ZnTeO4 in P2/c, at 8 GPa | HSE06 | a-axis length: 4.628 Å | lattice constant b: 5.561 Å | cell length c: 4.972 Å | D_calc: 6.682 g/cm3 | average distance from each atom to its closest neighbor: 1.893 Å | minimum distance from Zn to its nearest neighbors: 1.992 Å
Ga3AlAs2Sb2 in P3m1, -2% biaxial strain in the (11-20) plane | PBEsol | a-axis length: 4.111 Å | cell length c: 13.40 Å | D_calc: 5.240 g/cm3 | average distance from each atom to its closest neighbor: 2.492 Å | minimum distance from Sb to its nearest neighbors: 2.565 Å | longest Sb bond length in the first coordination shell: 2.620 Å
Cs2Na2Mg4As3P in I4mm, at 2 GPa | r2SCAN | a-axis length: 6.200 Å | cell length c: 16.58 Å | D_calc: 3.464 g/cm3 | average distance from each atom to its closest neighbor: 2.882 Å | minimum distance from Na to its nearest neighbors: 3.193 Å | longest Na bond length in the first coordination shell: 3.220 Å
2H-silicon carbide in P63mc, no. 186, -0.8% uniaxial strain along [1-100] | r2SCAN | a-axis length: 3.057 Å | cell length c: 5.050 Å | D_calc: 3.242 g/cm3 | average distance from each atom to its closest neighbor: 1.874 Å | minimum distance from C to its nearest neighbors: 1.874 Å | longest C bond length in the first coordination shell: 1.896 Å; vs lab value: unstrained SiC (2H wurtzite, P63mc): density = 3.2 g/cm³ (single crystal, X-ray density, X-ray diffraction); unstrained SiC (α, wurtzite, P63mc): a = 3.081, c = 5.039 Å
L11 PtPd | PBEsol | a-axis length: 2.749 Å | cell length c: 13.50 Å | D_calc: 17.00 g/cm3 | average distance from each atom to its closest neighbor: 2.749 Å
TiCr5 in C2/m | r2SCAN | a-axis length: 8.681 Å | lattice constant b: 4.065 Å | cell length c: 4.984 Å | D_calc: 7.093 g/cm3 | average distance from each atom to its closest neighbor: 2.465 Å | lattice parameter β (conventional cell): 124.9 deg
Ge3Si in P3m1, no. 156 | r2SCAN | a-axis length: 3.949 Å | cell length c: 6.526 Å | D_calc: 4.635 g/cm3 | average distance from each atom to its closest neighbor: 2.419 Å
Y3NiAl3Ge2 in P-62m, no. 189 | r2SCAN | a-axis length: 6.938 Å | cell length c: 4.161 Å | D_calc: 5.281 g/cm3 | average distance from each atom to its closest neighbor: 2.704 Å; vs lab value: a = 6.948, c = 4.157 Å (diffraction)
PdAu in Pmma, no. 51 | r2SCAN | a-axis length: 4.714 Å | lattice constant b: 2.847 Å | cell length c: 4.852 Å | D_calc: 15.47 g/cm3 | average distance from each atom to its closest neighbor: 2.799 Å
SrAl4S7 in C2/c, -1% uniaxial strain along [010] | r2SCAN | a-axis length: 16.49 Å | lattice constant b: 10.78 Å | cell length c: 6.825 Å | D_calc: 2.396 g/cm3 | average distance from each atom to its closest neighbor: 2.289 Å | minimum distance from Sr to its nearest neighbors: 2.943 Å
MgAg2SiSe4 in I-42m, no. 121, +1.5% uniaxial strain along [001] | HSE06 | a-axis length: 5.748 Å | cell length c: 12.33 Å | D_calc: 4.761 g/cm3 | average distance from each atom to its closest neighbor: 2.424 Å | minimum distance from Se to its nearest neighbors: 2.290 Å | longest Se bond length in the first coordination shell: 2.666 Å
SrGaN in P4/nmm, no. 129 | r2SCAN | a-axis length: 3.806 Å | cell length c: 7.743 Å | D_calc: 5.074 g/cm3 | average distance from each atom to its closest neighbor: 2.099 Å | minimum distance from N to its nearest neighbors: 1.840 Å | longest N bond length in the first coordination shell: 1.840 Å
Pd2PtAu in P4/mmm, no. 123 | r2SCAN | a-axis length: 2.794 Å | cell length c: 8.007 Å | D_calc: 16.07 g/cm3 | average distance from each atom to its closest neighbor: 2.780 Å
molybdenum diphosphide (MoP2) in Cmc21, no. 36, -0.5% uniaxial strain along [100] | r2SCAN | a-axis length: 3.147 Å | lattice constant b: 11.21 Å | cell length c: 5.007 Å | D_calc: 5.940 g/cm3 | average distance from each atom to its closest neighbor: 2.267 Å | minimum distance from Mo to its nearest neighbors: 2.479 Å; vs lab value: MoP2 (Cmc21): a = 3.13, b = 11.12 Å (single crystal, single-crystal X-ray diffraction, on the paper's own axes)
Ta3Ni2 in I4/mmm, no. 139 | r2SCAN | a-axis length: 3.153 Å | cell length c: 15.15 Å | D_calc: 14.56 g/cm3 | average distance from each atom to its closest neighbor: 2.640 Å | mean Ni–neighbor distance (9 nearest neighbors): 2.596 Å
InGaSe3 in Cmc21, no. 36 | r2SCAN+D3(BJ) | a-axis length: 3.929 Å | lattice constant b: 20.23 Å | cell length c: 6.446 Å | D_calc: 5.464 g/cm3 | average distance from each atom to its closest neighbor: 2.458 Å | mean nearest-neighbour distance of Se: 2.418 Å
ZnIn2SnO6 in R3, -2.4% uniaxial strain along [0001] | r2SCAN | a-axis length: 5.429 Å | cell length c: 13.98 Å | D_calc: 7.113 g/cm3 | average distance from each atom to its closest neighbor: 2.049 Å | minimum distance from Zn to its nearest neighbors: 2.030 Å | longest Zn bond length in the first coordination shell: 2.030 Å
Hg3Zn2SeTe4 in R3m, no. 160 | r2SCAN | a-axis length: 4.453 Å | cell length c: 54.93 Å | D_calc: 6.981 g/cm3 | average distance from each atom to its closest neighbor: 2.697 Å
Mn6N in P-31m, +0.8% biaxial strain in the (0001) plane | r2SCAN | a-axis length: 4.452 Å | cell length c: 4.035 Å | D_calc: 8.240 g/cm3 | average distance from each atom to its closest neighbor: 1.860 Å | minimum distance from N to its nearest neighbors: 1.860 Å | longest N bond length in the first coordination shell: 1.860 Å
MoP in P-6m2 | r2SCAN | a-axis length: 3.236 Å | cell length c: 3.181 Å | D_calc: 7.304 g/cm3 | average distance from each atom to its closest neighbor: 2.454 Å | mean P–neighbor distance (6 nearest neighbors): 2.454 Å; vs lab value: a = 3.22, c = 3.19 Å, density = 7.34 g/cm³
WMoIrCo in Pmmm, no. 47, -1.2% biaxial strain in the (001) plane | r2SCAN | a-axis length: 3.752 Å | lattice constant b: 3.760 Å | cell length c: 3.874 Å | D_calc: 16.14 g/cm3 | average distance from each atom to its closest neighbor: 2.656 Å | minimum distance from Co to its nearest neighbors: 2.656 Å
Cs2BaCd2Se4 in C2/m, no. 12, +1.2% uniaxial strain along [100] | r2SCAN | a-axis length: 17.65 Å | lattice constant b: 4.527 Å | cell length c: 8.704 Å | D_calc: 4.824 g/cm3 | average distance from each atom to its closest neighbor: 2.948 Å | minimum distance from Ba to its nearest neighbors: 3.245 Å
ScSnIO6 in P312, +2.4% biaxial strain in the (0001) plane | r2SCAN | a-axis length: 5.488 Å | cell length c: 5.001 Å | D_calc: 4.920 g/cm3 | average distance from each atom to its closest neighbor: 1.999 Å | minimum distance from O to its nearest neighbors: 1.903 Å | longest O bond length in the first coordination shell: 2.141 Å
SrHfV2O8 in P-3m1, no. 164 | r2SCAN | a-axis length: 5.598 Å | cell length c: 6.880 Å | D_calc: 4.411 g/cm3 | average distance from each atom to its closest neighbor: 1.803 Å
MgIn2SnAs4 in I-42m, no. 121, at 0.5 GPa | HSE06 | a-axis length: 6.083 Å | cell length c: 12.03 Å | D_calc: 5.016 g/cm3 | average distance from each atom to its closest neighbor: 2.617 Å | minimum distance from Sn to its nearest neighbors: 2.611 Å | longest Sn bond length in the first coordination shell: 2.611 Å
SnSiGe2 in Fmm2, no. 42, +1.5% biaxial strain in the (010) plane | r2SCAN | a-axis length: 4.194 Å | lattice constant b: 9.793 Å | cell length c: 10.44 Å | D_calc: 4.524 g/cm3 | average distance from each atom to its closest neighbor: 2.476 Å | minimum distance from Si to its nearest neighbors: 2.437 Å
Ca2Mg3Pd in R-3m, no. 166 | r2SCAN | a-axis length: 6.015 Å | cell length c: 14.13 Å | D_calc: 2.919 g/cm3 | average distance from each atom to its closest neighbor: 3.082 Å
In3GaPSb3 in R3m, at 1.5 GPa | r2SCAN | a-axis length: 4.404 Å | cell length c: 43.32 Å | D_calc: 5.549 g/cm3 | average distance from each atom to its closest neighbor: 2.645 Å | minimum distance from Ga to its nearest neighbors: 2.628 Å | longest Ga bond length in the first coordination shell: 2.674 Å
cubic KTO, started as Pm-3m | PBEsol | a-axis length: 3.985 Å | D_calc: 7.032 g/cm3 | average distance from each atom to its closest neighbor: 2.158 Å | shortest distance between tantalum and a neighbouring atom: 1.993 Å; vs lab value: a = 3.989 Å (cubic perovskite), density = 6.97 g/cm³ (perovskite)
CdHg2ZnS4 in I-42m | HSE06 | a-axis length: 5.793 Å | cell length c: 11.53 Å | D_calc: 6.069 g/cm3 | average distance from each atom to its closest neighbor: 2.435 Å
Ga3Al2BAs6 in P3m1 | HSE06 | a-axis length: 3.921 Å | cell length c: 19.29 Å | D_calc: 4.679 g/cm3 | average distance from each atom to its closest neighbor: 2.357 Å
Sr2CdBi2 in Cmc21, no. 36 | HSE06 | a-axis length: 4.882 Å | lattice constant b: 18.26 Å | cell length c: 8.027 Å | D_calc: 6.552 g/cm3 | average distance from each atom to its closest neighbor: 3.136 Å | mean Cd–neighbor distance (4 nearest neighbors): 3.020 Å